First-principles data

When LuP2O2N3 in P21/c is calculated with HSEsol, the calculated E_g^dir is 5.60 eV, the mass per unit volume is 5.92 g/cm³ and the energy relative to the most stable decomposition products is -39 meV atom⁻¹. We ran r2SCANh on Bi4PbGe5O18 in P1 and found that its calculated E_g^dir is 3.26 eV, its bandgap calculated with spin–orbit coupling (SOC) is 3.21 eV, its mass per unit volume is 6.61 g/cm³ and its energy relative to the most stable decomposition products is 57 meV atom⁻¹. When GaIn2ScN4 in Pmn21 is calculated with r2SCAN, the calculated E_g^dir is 2.02 eV. When BeAg2SiS4 in I-4 is calculated with HSE06, the calculated E_g^dir is 3.52 eV. When VHfO4F in P4/n is calculated with r2SCAN+rVV10, the calculated E_g^dir is 3.33 eV. When M'-type TaYO4 is calculated with HSE06, the calculated E_g^dir is 6.12 eV and the bandgap calculated with spin–orbit coupling (SOC) is 5.69 eV. Measurements on it find an optical gap of 5.1 eV (at an unstated temperature, from absorption and luminescence, on a powder). Measurements on TaYO4 (C2/c) find an optical gap of 5.0 eV (single crystal, absorption edge from Tauc plots of polarized transmittance). When Ba3ThS7 in Imm2 is calculated with HSE06, the calculated E_g^dir is 2.92 eV and the bandgap calculated with spin–orbit coupling (SOC) is 2.88 eV. We ran HSE06 on BeS2O7 in P-421m and found that its calculated E_g^dir is 8.14 eV. We ran HSE06 on TlSmSe2 in R-3m (remark: 4f levels left out) and found that its calculated E_g^dir is 2.51 eV and its bandgap calculated with spin–orbit coupling (SOC) is 1.75 eV. We ran HSE06 on ordered Mg0.25Zn0.75O in I-42m and found that its calculated E_g^dir is 3.10 eV. As measured, Mg0.25Zn0.75O (alloy, wurtzite, P63mc) has a band gap of 3.8 eV (film, 300 K, optical absorption). We ran HSE06 on orthorhombic TaNaO3 in Pnma and found that its calculated E_g^dir is 4.23 eV. In experiments on TaNaO3 (Pnma), the band gap is 4.0 eV (perovskite, powder, solid-state synthesis at 850 °C). We ran HSE06 on SrSiN2 in P21/c and found that its calculated E_g^dir is 4.21 eV. Experimentally, it has a band gap of 4.2 eV (powder, diffuse reflectance). When In2S3 in Ia-3 is calculated with HSE06, the calculated E_g^dir is 1.75 eV. Measurements on In2S3 (β, I41/amd) find a smallest direct gap of 2.0 eV (300 K, optical). We ran HSE06 on InCuSr2O4 in P21/c and found that its calculated E_g^dir is 3.33 eV and its bandgap calculated with spin–orbit coupling (SOC) is 3.32 eV. We ran r2SCAN+D4 on HfGaSe3 in R-3 and found that its calculated E_g^dir is 1.16 eV. When Al2ZnTe2Se2 in C2 is calculated with HSE06, the calculated E_g^dir is 2.34 eV and the bandgap calculated with spin–orbit coupling (SOC) is 2.20 eV. When SnZr2O5 in P21/c is calculated with HSE06, the calculated E_g^dir is 3.37 eV and the mass per unit volume is 5.95 g/cm³. When ordered Ba0.5Ca0.5O2 in C2/m is calculated with HSE06, the calculated E_g^dir is 4.13 eV and the bandgap calculated with spin–orbit coupling (SOC) is 4.12 eV. We ran HSE06 on Mg2PBr in Pna21 and found that its calculated E_g^dir is 2.97 eV and its bandgap calculated with spin–orbit coupling (SOC) is 2.80 eV. When GaKTe2 in C2/c is calculated with HSE06, the calculated E_g^dir is 2.12 eV and the bandgap calculated with spin–orbit coupling (SOC) is 1.89 eV. We ran HSE06 on Sn(SO4)2 in Pa-3 and found that its calculated E_g^dir is 4.03 eV, its mass per unit volume is 3.96 g/cm³ and its energy relative to the most stable decomposition products is 10 meV atom⁻¹. When AlBe4Si2C4N in P3m1 is calculated with HSE06, the calculated E_g^dir is 3.91 eV. We ran HSE06 on Ga2Se2S in R3m and found that its calculated E_g^dir is 2.07 eV. We ran HSE06 on Al2CuLi3O4F2 in P-3m1 and found that its calculated E_g^dir is 4.18 eV.